{"compound": "La2Zr2O7 (lanthanum zirconium oxide)", "space_group": "Fd-3m, cubic", "system": "point defect Ge_O (next to 4 La), 1 in every 28 substituted", "method": "HSE", "calculated widest DOS gap near the Fermi level EF [eV]": 2.863, "calculated highest occupied to lowest unoccupied eigenvalue gap [eV]": 2.228}
{"compound": "Y2ScAlO6 (yttrium scandium aluminum oxide)", "space_group": "C2/m, monoclinic", "system": "point defect P_O (3-fold site), 1 in every 36 substituted", "method": "LDA", "calculated widest DOS gap near the Fermi level EF [eV]": 2.222, "calculated highest occupied to lowest unoccupied eigenvalue gap [eV]": 0.382}
{"compound": "ScVO4 (scandium vanadium oxide)", "space_group": "Cmcm, orthorhombic", "system": "point defect Hf_V, 1 in every 6 substituted", "method": "DSH", "calculated widest DOS gap near the Fermi level EF [eV]": 3.512, "calculated highest occupied to lowest unoccupied eigenvalue gap [eV]": 1.245, "total spin magnetic moment of the cell [μB]": 1, "max. atomic spin moment ms [μB]": 0.460, "lab value": "undoped ScVO4 (I41/amd): optical gap = 3.49 eV (77 K, lowest band of the luminescence excitation spectrum)"}
{"compound": "NiAs-type BaO", "space_group": "P63/mmc, hexagonal", "method": "PBEsol0", "calculated widest DOS gap near the Fermi level EF [eV]": 4.474, "calculated highest occupied to lowest unoccupied eigenvalue gap [eV]": 4.474, "lab value": "BaO (rocksalt, Fm-3m): band gap = 4.0 eV"}
{"compound": "Li4CaSb2 (lithium calcium antimonide)", "space_group": "R-3m, rhombohedral", "method": "TASK", "calculated widest DOS gap near the Fermi level EF [eV]": 1.854, "calculated highest occupied to lowest unoccupied eigenvalue gap [eV]": 1.854}
{"compound": "Zn2GaNO2", "space_group": "Cmc21", "system": "Cd substituting for Ga, 1 in 6", "method": "GW (G₀W₀@r2SCAN)", "calculated widest DOS gap near the Fermi level EF [eV]": 0.690}
{"compound": "K3NbO8 (potassium niobium oxide)", "space_group": "I-42m, tetragonal", "method": "HSE", "calculated widest DOS gap near the Fermi level EF [eV]": 4.627, "calculated highest occupied to lowest unoccupied eigenvalue gap [eV]": 4.627}
{"compound": "Al6PAsSb4", "space_group": "P1, triclinic", "system": "neutral point defect Sb_As, 48-atom supercell", "method": "HSE", "calculated widest DOS gap near the Fermi level EF [eV]": 1.504, "calculated highest occupied to lowest unoccupied eigenvalue gap [eV]": 1.504}